Simulation summary

| crystal | symmetry | case | method | remark | result | experimental value |
|---|---|---|---|---|---|---|
| rhombohedral YSnP2 | R-3m, rhombohedral | - | isotropic Eliashberg theory in r2SCAN | - | superconducting temperature by isotropic Eliashberg theory 2.5 K | - |
| ScVC2 | P-6m2 | - | r2SCAN | - | energy above competing phases 18 meV/atom; states at Fermi level 0.37 per eV per atom | - |
| CsNbB2O6 | Pmn21 | - | DD-r2SCANH with spin-orbit coupling | - | calculated band gap 6.4 eV | - |
| rhombohedral La4Ti3O12 | R-3, rhombohedral | - | r2SCAN | - | formation energy -3.6 eV/atom | - |
| rhombohedral NaNbO3 | R3c, rhombohedral | start: r²SCAN | G0W0 from r2SCAN | - | least direct gap by G0W0 from r2SCAN 4.60 eV; excess of the least direct gap over the band gap by G0W0 from r2SCAN 0.00 eV | NaNbO3 (Pbcm): smallest direct gap 4.45 eV (295 K, spectroscopic ellipsometry) |
| CaLa4Ni2N3 | Amm2 | element: Ni | r2SCAN | - | mean screening shift of Ni 2p3/2 -0.08 eV | - |
| tetragonal Cs3H(SH)2 | P4/n, tetragonal | - | the Bethe-Salpeter equation (on r2SCAN's bands) | - | binding energy of the lowest singlet exciton by the Bethe-Salpeter equation 0.423 eV; height of the first bright exciton above the lowest singlet 372 meV; separation of the lowest singlet from the first that isn't dark 0.000 meV | - |
| Mg4ZnTe5 | I-4 | - | r2SCAN+rVV10 | - | formation energy -0.9 eV/atom | - |
| tetragonal LaOsN | P42/mmc, tetragonal | - | r2SCAN | the magnetic order is undecided | net magnetic moment 0.0 μB/atom | - |
| hexagonal Zr5Si3N | P63/mcm, hexagonal | - | a learned potential, quasi-harmonic to first order, on a structure that the potential relaxed and DFT didn't | - | mean linear thermal expansion at 300 K by a learned potential 7.4 10⁻⁶/K; mean linear thermal expansion from 300 to 1000 K by a learned potential 8.1 10⁻⁶/K; mean Grüneisen parameter at 300 K by a learned potential 1.63; thermal pressure coefficient at 300 K by a learned potential 3.53 MPa/K; thermal expansion along a at 300 K by a learned potential 4.3 10⁻⁶/K; thermal expansion along b at 300 K by a learned potential 4.3 10⁻⁶/K | - |
| BiSeI | Pnma | - | r2SCAN+rVV10 with independent particles and r2SCAN+rVV10's gap, at long wavelengths | - | long-wave birefringence by independent particles 0.365; long-wave refractive index by independent particles 3.25 | - |
| tetragonal ScHf3Cd4 | I4/mmm, tetragonal | - | r2SCAN | - | density 10.17 g/cm³; cohesive energy 3.46 eV/atom; states at Fermi level 0.536 per eV per atom | - |
| CoNiBeSi | F-43m | - | r2SCAN | - | density 6.61 g/cm³; energy above competing phases 8 meV/atom; cohesive energy 4.96 eV/atom; states at Fermi level 0.21 per eV per atom | - |
| orthorhombic LiAuSe | Fddd, orthorhombic | - | r2SCAN+rVV10 | - | formation energy -0.7 eV/atom | - |
| monoclinic LuIn4P5S20 | C2, monoclinic | - | r2SCAN+rVV10 | - | density 3.28 g/cm³; energy above competing phases 35 meV/atom; cohesive energy 3.74 eV/atom | - |
| monoclinic CaGe2F6 | P21/c, monoclinic | - | r2SCAN+rVV10 | - | density 2.82 g/cm³; cohesive energy 4.61 eV/atom | - |
| cubic Ba8HfSn7O24 | Pm-3m, cubic | - | r2SCAN | - | calculated band gap 2.3 eV | - |
| monoclinic GeAsS | C2/m, monoclinic | - | a fit to the RPA's screening (on r2SCAN's bands) | - | inverse range of the screening 1.20 Å⁻¹ | - |
| lead-tin yellow type I (Pb2SnO4) | P42/mbc, tetragonal | - | HSE06 | - | calculated least direct gap 3.31 eV | - |
| CsKSnClF3 | Pnma | - | r2SCAN+rVV10 | - | formation energy -2.6 eV/atom | - |
| tetragonal CuBe2InTe4 | I-4, tetragonal | - | r2SCAN | - | density 5.60 g/cm³; energy above competing phases 19 meV/atom; cohesive energy 3.27 eV/atom | - |
| CaFe2O4-type BaHo2O4 | - | - | r2SCAN | - | shear modulus 67 GPa; Young's modulus 171 GPa | - |
| Au5Ga4Sb3 | R-3m | - | r2SCAN+rVV10 | - | share of sunlight that a flat surface absorbs 20 %; plasmonic quality −ε1/ε2 at 633 nm 1.25; reflectance at 633 nm 80 %; transmittance of daylight through a film 10 nm thick 18 %; contrast of the reflectance between polarisations at 633 nm 1 points; mean ε2 of the transitions between bands from 800 to 2500 nm 78.8 | - |
| tetragonal LaNiPb | I41md, tetragonal | - | r2SCAN | - | energy above competing phases 104 meV/atom; states at Fermi level 0.76 per eV per atom | - |